[r2SCAN+D3(BJ)] C5H5BrClN (Pca2_1), under an applied pressure of 2 GPa (remark: doubtful): hole conductivity effective mass (directional harmonic mean) = 3.207 mₑ
[r2SCAN] CoRh2Se2S2 (Imma): enthalpy of formation = -0.46 eV/atom
[PBE0-1/3] Sn2H2Cl4 (P2_1/c): theoretical smallest valence-to-conduction band gap at the same k-point = 5.780 eV
[PBEsol] B2 RuAl (Pm-3m): mean density of states in a window of roughly ±0.2 eV centred on E_F = 0.774 states/eV per atom, Fermi-surface average of v_F = 5.698 10⁵ m/s, G_VRH = 116.5 GPa, aggregate Young's modulus Y (VRH) = 297.3 GPa, stiffness matrix element C11 = 342.9 GPa, stiffness matrix element C12 = 159.9 GPa [experiment: shear modulus 106 GPa (polycrystal, experimental column of Table 8), Young's modulus 271 GPa (polycrystal, experimental column of Table 8)]